First-principles data

At the r2SCAN level, B4 MgS shows a calculated band gap of 4.2 eV.
At the r2SCAN level, Cs₂In₂As₃ (cesium indium arsenide) [C2/m] shows a calculated band gap of 1.0 eV.
According to r2SCAN, Tl₂Ti₂O₅ (thallium titanium oxide) [C2/m] has a calculated band gap of 2.7 eV.
According to HSE06, CdAs [Pbca] has a calculated band gap of 0.7 eV.
At the r2SCAN+rVV10 level, ordered Hg₀.₂₅Zn₀.₇₅S [P4̄3m] shows a calculated band gap of 1.7 eV.
At the DD-r2SCANH with spin-orbit coupling level, KCaCdAlS₄ [Pc] shows a calculated band gap of 4.6 eV.
At the r2SCAN level, the Pd-Pt-Ga compound Pd₈Pt₂Ga [C2/m] shows a calculated band gap of 0.0 eV.
At the HSE06 level, Ra2Ba4Er3Pa3O18 [C2/m] (remark: 4f levels left out) shows a calculated band gap of 5.4 eV.
At the HSE06 level, orthorhombic NdGaO₃ (remark: 4f levels left out) shows a calculated band gap of 5.6 eV. In the lab, NdGaO3 (Pnma) shows a band gap of 3.8 eV (single crystal).
At the HSE06 level, the Ca-Mg-Sn-Bi compound CaMg₄SnBi₂ [R3̄m] shows a calculated band gap of 0.8 eV.
At the HSE06 level, Na2NiSi17 [Imma] shows a calculated band gap of 0.0 eV.
According to r2SCAN, the Ni-Ir compound Ni₂Ir [Cmcm] has a calculated band gap of 0.0 eV.
According to HSE06, Zn2In3VO9 [Cmcm] has a calculated band gap of 3.6 eV.
At the r2SCAN+rVV10 level, RhSbSe [P213] shows a calculated band gap of 0.9 eV.
At the HSE06 level, LuCu₄Sc₃O₄Se₄ [P4mm] shows a calculated band gap of 2.3 eV.
According to r2SCAN0, Sr₂MgF₆ (strontium magnesium fluoride) [P3̄m1] has a calculated band gap of 11.1 eV.
At the HSE06 level, AlSiHSe [P3̄m1] shows a calculated band gap of 2.0 eV.
At the HSE06 level, monoclinic SiAs [C2/m] shows a calculated band gap of 1.5 eV. When it is measured, the band gap is 1.45 eV (powder, diffuse reflectance).
At the r2SCAN level, MgCu₂Ge (magnesium copper germanide) [I4₁/amd] shows a calculated band gap of 0.0 eV.
According to HSE06+D3, B1 PbTe has a calculated band gap of 1.0 eV. Experimentally, it has a band gap of 0.31 eV (rock salt, 300 K).
At the HSE06 level, the Na-Ca-Hg-Bi compound NaCaHgBi [F4̄3m] (remark: without spin-orbit coupling) shows a calculated band gap of 0.3 eV.
According to HSE06, TiTaRu₄AlSi [P4/mmm] has a calculated band gap of 0.3 eV.
At the HSE06 level, Al4Si4C7 [R-3m] shows a calculated band gap of 1.6 eV.
According to HSE06, ThOs2P2 [Pnma] has a calculated band gap of 0.6 eV.
According to HSE06, Ga₂Se₃ (gallium selenide) [I4̄2d] has a calculated band gap of 1.8 eV. As measured, Ga2Se3 (β, Cc) has a band gap of 1.96 eV (300 K, indirect, electroabsorption).
At the PBEsol level, Sr4Ga10Sn13 [I-43m] shows a calculated band gap of 0.0 eV.
At the DD-r2SCANH level, Be₂B₂O₅ [Pna2₁] shows a calculated band gap of 12.1 eV.
At the HSE06 level, ordered SnTe₀.₈Se₀.₂ [I4/m] (remark: without spin-orbit coupling) shows a calculated band gap of 0.0 eV.
According to HSE06, InGaTeSe [R3m] has a calculated band gap of 1.4 eV.
At the evGW0 level, BeGeN₂ [Pmc2₁] shows a calculated band gap of 5.5 eV. Measurements on it find a band gap of 4.9 eV (powder, diffuse reflectance).
According to r2SCAN+rVV10, Si₃O₆At [C2/m] has a calculated band gap of 1.5 eV.
At the r2SCAN+rVV10 level, Ag3NOF8 [P4/n] shows a calculated band gap of 0.5 eV.